Simulation summary

HSEsol run on Ba₂CuO₂Cl (space group R3̄m) finished: calculated lowest direct band-gap energy E_dir = 3.866 eV
SevenNet-l3i5 (machine-learned potential) run on Ge3Hf3N8 (space group R-3m) finished: lowest optical phonon frequency at Γ (imaginary shown as negative) = -32.80 cm^-1
GGA-PBE run on ordered HTa₀.₅Nb₀.₅O₃ (space group R3) finished: lowest optical phonon frequency at Γ (imaginary shown as negative) = -1472 cm^-1
GGA-PBE run on wurtzite MgTe, +1.6% [0001] uniaxial strain (remark: without LO-TO splitting) finished: top zone-centre optical mode = 253 cm^-1
PET-MAD-S 1.6+D3(BJ) (machine-learned potential) run on ordered Sn₀.₂Si₀.₈C (space group R3m) finished: Voigt–Reuss–Hill shear modulus = 149.7 GPa, aggregate Young's modulus Y (VRH) = 359.0 GPa, second-order elastic constant C11 = 419.1 GPa, second-order elastic constant C12 = 107.9 GPa, second-order elastic constant C13 = 62.37 GPa, second-order elastic constant C33 = 484.0 GPa
MACE-MPA-0 (machine-learned potential) run on SnGeSi₁₀ (space group Cm), biaxial ε_∥ = -1%, (100) plane finished: V/N = 21.5 Å3/atom
PBE+D3(BJ) run on 1T-TaS₂, uniaxial [11̄00] strain of +1%, laterally clamped (remark: without LO-TO splitting) finished: top zone-centre optical mode = 374 cm^-1; vs experiment: unstrained TaS2 (2H, P63/mmc): highest zone-centre phonon = 404 cm⁻¹ (single crystal, 300 K, Raman spectroscopy)
PET-MAD-S 1.6 (machine-learned potential) run on Sn3TeSe5 (space group P31m) finished: Voigt–Reuss–Hill shear modulus = 11.91 GPa, aggregate Young's modulus Y (VRH) = 30.37 GPa, second-order elastic constant C11 = 90.14 GPa, second-order elastic constant C12 = 34.69 GPa, second-order elastic constant C13 = 6.53 GPa, second-order elastic constant C33 = 13.69 GPa
MACE-MPA-0 (machine-learned potential) run on TaSi₂CGe₂ (space group P3m1) finished: V/N = 17.8 Å3/atom
GGA-PBE run on antifluorite Na2S (space group Fm-3m), +0.8% biaxial strain in the (001) plane finished: E_strain = 0.431 meV per atom, direction-averaged in-plane stress σ_ip (positive for tension) = 0.478 GPa
DFT-LDA run on LiVNBr (space group P6̄m2) (remark: doubtful: it includes the strain energy of another functional's geometry) finished: heat of formation = -1.07 eV/atom
GGA-PBE run on bcc Fe (space group Im3̄m) finished: a = 2.840 Å, mass density = 8.097 g/cm^3, ⟨d_NN⟩ = 2.459 Å; vs experiment: a = 2.87 Å (298 K), density = 7870 kg/m³ (at STP)
GGA-PBE run on ZnSnF₆ (space group Pm) finished: calculated E_g = 1.76 eV
EAM (force field) run on Co₅Pt₂Cu (space group P3m1), biaxial ε_∥ = +1%, (0001) plane finished: E_strain = 2.107 meV per atom, direction-averaged in-plane stress σ_ip (positive for tension) = 2.785 GPa
GGA-PBE run on PtCo₃GeSi₃ (space group Pm), +2.4% (001) biaxial strain, out-of-plane dimension fixed finished: total DOS at the Fermi energy = 0.380 states/eV per atom, E_strain = 18.22 meV per atom, direction-averaged in-plane stress σ_ip (positive for tension) = 8.793 GPa
GW (G0W0@PBE) run on Ga4PAs3 (space group P3m1), at 6 GPa finished: calculated lowest direct band-gap energy E_dir = 1.446 eV; vs experiment: Ga4PAs3 (alloy, F-43m): band gap = 1.72 eV (film, photoluminescence)
GGA-PBEsol run on Ba2SrTi3O9 (space group Cmmm), +1.2% uniaxial strain along [100] finished: average electron effective mass = 0.56 m_0
SCAN run on AgBS₂ (space group R3m) (remark: doubtful) finished: average electron effective mass = 0.40 m_0
GGA-PBEsol run on In₂Al₂PBi₃ (space group Pmm2) finished: heat of formation = 0.01 eV/atom
GGA-PBEsol run on Yb (space group P63/mmc) (remark: doubtful) finished: electronic density of states near the Fermi level (within about 0.2 eV) = 2.846 states/eV per atom
r²SCAN run on ordered Zr₀.₅Ti₀.₅N (space group P4/mmm), -1.5% [001] uniaxial strain finished: V/N = 10.9 Å3/atom
PET-OMAD-S (machine-learned potential) run on GaAlSb2 (space group P-4m2), -3% biaxial strain in the (001) plane, other dimensions held (remark: without LO-TO splitting) finished: top zone-centre optical mode = 347 cm^-1
GGA-PBE run on NaFe₂O₃ (space group P3̄m1), +0.75% [11̄00] uniaxial strain (remark: not the ground state; doubtful) finished: electronic density of states near the Fermi level (within about 0.2 eV) = 0.349 states/eV per atom, spin polarisation of the electronic states near the Fermi level = -97.52 %
GGA-PBEsol run on delta′-Ti₂N, at 2.5 GPa finished: volume change = -1.284 %
MACE-MPA-0+D3(BJ) (machine-learned potential) run on HfPtSe₄ (space group P2/m) finished: Voigt–Reuss–Hill shear modulus = 17.59 GPa, aggregate Young's modulus Y (VRH) = 46.35 GPa, Poisson's ratio (Voigt–Reuss–Hill average) = 0.317
GGA-PBEsol run on SbGaAsN (space group I212121) finished: V/N = 19.5 Å3/atom
TPSS run on TiNbO₄ (space group I4̄m2), -0.8% [110] uniaxial strain finished: net magnetization = 0.11 μ_B/atom
GGA-PBE run on Ca₆SnO₈ (space group Fm3̄m) (remark: doubtful: it includes the strain energy of another functional's geometry) finished: heat of formation = -2.70 eV/atom
GGA-PBE run on TiMoN (space group P2₁/c) finished: electronic density of states near the Fermi level (within about 0.4 eV) = 0.657 states/eV per atom, Voigt–Reuss–Hill shear modulus = 89.24 GPa, aggregate Young's modulus Y (VRH) = 233.6 GPa, highest Γ-point phonon frequency of the simulation cell = 635.5 cm^-1, Poisson's ratio (Voigt–Reuss–Hill average) = 0.309, aggregate compressional wave velocity V_P = 6.718 km s⁻¹
r²SCAN run on NbP (space group I4₁md), +0.8% [110] uniaxial strain finished: a = 3.349 Å, cell length c = 11.42 Å, mass density = 6.427 g/cm^3, ⟨d_NN⟩ = 2.540 Å, min. Nb–1NN distance = 2.540 Å, first-shell Nb bond distance (max.) = 2.559 Å; vs experiment: unstrained NbP (tetragonal, I41md): density = 6.5 g/cm³ (298 K); unstrained NbP (β, NbAs type, I41md): a = 3.334, c = 11.378 Å
DFT-LDA run on CoPdTe4 (space group P2/m) finished: heat of formation = -0.32 eV/atom
GGA-PBEsol run on LaYSe₃ (space group P3m1) finished: lowest optical phonon frequency at Γ (imaginary shown as negative) = 69.99 cm^-1